HSE06@PBE predicts that a (100) slab of stishovite (silica) in P42/mnm (slab thickness = 6.3 Å) has a calculated band gap of 6.70 eV. In the lab, bulk SiO2 (P42/mnm) shows an optical gap of 8.75 eV (single crystal, 290 K, optical absorption threshold). HSE06@PBE predicts that InGa2P3 in Cmc21 has a calculated band gap of 1.88 eV. r²SCAN predicts that Cu2NiSn in Cmcm has a calculated band gap of 0.00 eV. HSE06@PBE predicts that ordered Mg0.25Cd0.5Zn0.25S in P3m1 has a calculated band gap of 2.56 eV. SCAN gives an isolated sheet of ordered Sn0.5Ge0.5S2 a calculated band gap of 1.23 eV. PBEsol predicts that a delta-TaNi3(100) slab (slab thickness = 8.5 Å) has a calculated band gap of 0.00 eV. HSE06@PBE gives an isolated sheet of SnPtS4 in P2/m (1-layer-thick film) a calculated band gap of 2.05 eV. HSE06 gives GeF2 in P41212 a calculated band gap of 5.16 eV. HSE06@PBE predicts that a corundum-type indium oxide(0001) slab in R-3c (slab thickness = 9.6 Å) has a calculated band gap of 2.99 eV. In the lab, bulk In2O3 (corundum (α), R-3c) shows an optical gap of 3.7 eV. HSE06@PBE gives an isolated sheet of ordered GeS0.5Se0.5 in P21/m (4L) a calculated band gap of 1.64 eV. In experiments on bulk GeS0.5Se0.5 (alloy, Pnma), the band gap is 1.38 eV (polarised absorption and photoreflectance). LDA+SOC predicts that an isolated sheet of alpha-germanium monosulfide (2L) has a calculated band gap of 1.37 eV. As measured, GeS (Pnma) has a band gap of 1.6 eV (nanostructure, 60 layers, absorption edge). HSE06@PBE gives alpha-germanium selenide a calculated band gap of 1.15 eV. Measurements on GeSe (Pnma) find a band gap of 1.16 eV (orthorhombic). HSE06 gives Ga4Sc3AlO12 in P1 a calculated band gap of 4.93 eV. HSE06@PBE predicts that 2H-silicon carbide in P63mc has a calculated band gap of 3.22 eV. Measurements on it find a band gap of 3.3 eV (2H, indirect). PBE+D3(BJ) predicts that HfSSe in C2/m (remark: doubtful: it relaxed to a cell whose proportions differ from the given one's by over 8%) has a calculated band gap of 0.56 eV. PBE gives an ilmenite-type zinc metatitanate(11-20) slab in R-3 (slab thickness = 10.1 Å) a calculated band gap of 2.58 eV. As measured, bulk ZnTiO3 (R-3) has a band gap of 3.06 eV.